According to OFR2, Al2Ru (space group P4/mmm) has a volume of 17 Å³/atom.
At the DFT (r2SCAN) level, Mg3CdTi4N8 (space group P1, no. 1) shows a volume of 13 Å³/atom.
According to DFT-PBEsol, YbCo2O4 (space group P2/m, no. 10) has a volume of 11 Å³/atom.
At the MACE-MPA-0 (machine-learned potential) level, ZnFe2CrO6 (space group R3, no. 146) shows a volume of 11 Å³/atom.
At the DFT (r2SCAN) level, SrPdS (space group I4_1md, no. 109) shows a volume of 22 Å³/atom.
At the DFT (r2SCAN) level, R-Nb2O5 (under biaxial strain of +0.75% in the (100) plane) shows a volume of 14 Å³/atom. In the lab, unstrained Nb2O5 (C2/m) shows a volume of 14.64 Å³/atom (diffraction).
At the PET-OMat-S (machine-learned potential) level, Y4GeBiSe2 (space group Imma) (at 1.5 GPa) shows a volume of 26 Å³/atom.
According to hybrid DFT (HSE06), YGaSnSi (space group P4/mmm, no. 123) (under biaxial strain of +3% in the (110) plane) has a volume of 22 Å³/atom.
According to MACE-MPA-0 (machine-learned potential), In3GaSb4 (space group R-3m, no. 166) has a volume of 27 Å³/atom.
According to DFT-PBEsol, Ta2WSiC4 (space group P3m1, no. 156) (under biaxial strain of +0.75% in the (0001) plane) has a volume of 13 Å³/atom.
At the DFT (r2SCAN) level, La4NiO8 (space group Cmmm, no. 65) (uniaxially strained by -1% along [001]) shows a volume of 14 Å³/atom.
At the r2SCAN+D3(BJ) level, MgSc4Al5 (space group P4/mmm) shows a volume of 19 Å³/atom.
At the r2SCAN+D3(BJ) level, C6H4Br2O2Te (space group Pc) shows a volume of 15 Å³/atom.
At the BLYP level, Fe5WSi4 (space group P4/mmm, no. 123) shows a volume of 12 Å³/atom.
At the PET-OMat-S (machine-learned potential) level, UFeGa5 (space group I4/mmm, no. 139) shows a volume of 17 Å³/atom.
According to r2SCAN+D3(BJ), C17H15NO4 (space group P1, no. 1) has a volume of 9 Å³/atom. In the lab, C17H15NO4 (P1) shows a volume of 10.02 Å³/atom (293 K, diffraction).
According to DFT (r2SCAN), Ta3Pb (space group I-42m, no. 121) (under biaxial strain of -3% in the (110) plane) has a volume of 20 Å³/atom.
According to DFT-PBEsol, KNaZnO2 (space group C2/m, no. 12) has a volume of 15 Å³/atom. Experiment gives KNaZnO2 (P21/c) a volume of 15.13 Å³/atom (diffraction).
According to PET-MAD-S 1.6 (machine-learned potential), Rh5Sn3 (space group Cmmm) (-1.2% biaxial strain in the (001) plane) has a volume of 16 Å³/atom.
According to vdW-DF-C09, L12 Pd3Sn (space group Pm-3m, no. 221) (under biaxial strain of -3% in the (001) plane) has a volume of 15 Å³/atom. In the lab, unstrained Pd3Sn (Pm-3m) shows a volume of 15.71 Å³/atom (diffraction).
According to DFT-PBEsol, InGa4Al2Sb7 (space group R3m) has a volume of 30 Å³/atom.
At the MACE-MPA-0 (machine-learned potential) level, BaAl2In2O7 (space group P63/m) (at 4.5 GPa) shows a volume of 14 Å³/atom.
According to DFT (LDA), KRb3Li4Te4 (space group I4mm, no. 107) has a volume of 29 Å³/atom.
According to DFT-PBEsol, TaNbMo2 (space group Pmmm) (-1% biaxial strain in the (010) plane) has a volume of 16 Å³/atom.
At the hybrid DFT (HSE06) level, Mg3BN3 (space group P4/mmm, no. 123) (under biaxial strain of -0.75% in the (100) plane) shows a volume of 10 Å³/atom. When unstrained Mg3BN3 (P63/mmc) is measured, the volume is 12.46 Å³/atom (diffraction).
According to optB88-vdW, CuSiP2 (space group I-42d) has a volume of 19 Å³/atom.
At the DFT-PBEsol level, BaFeSeO6 (space group C2) (spins parallel) shows a volume of 13 Å³/atom.
At the HSE06+D3(BJ) level, Ag2ZrCl6 (space group R-3, no. 148) shows a volume of 24 Å³/atom.
At the rVV10 level, C4F6 (space group R-3m) (at 6 GPa) shows a volume of 11 Å³/atom.
According to DFT (r2SCAN), Ga2SnTe (space group I-42d, no. 122) (uniaxially strained by +1.5% along [100]) has a volume of 30 Å³/atom.
At the DFT-PBEsol level, LiO3 (space group Imm2) shows a volume of 9 Å³/atom. Measurements on it find a volume of 9.78 Å³/atom (diffraction).
According to CHGNet 0.3.0 (machine-learned potential), Pt4CoCu3O8 (space group R-3m, no. 166) has a volume of 11 Å³/atom.